Simulation summary

Crystal; Space group; Theory; Volume per atom [Å3/atom]; experiment
CaMg2Bi2; P-3m1; r²SCAN; 30.1; volume 29.76 Å³/atom (diffraction)
BaWN3; P2_1/c; HSE06; 16.8; -
low-temperature Ag7PS6 argyrodite; -; r²SCAN; 20.3; -
CsNaTiO3; Cmcm; HSE06; 15.9; -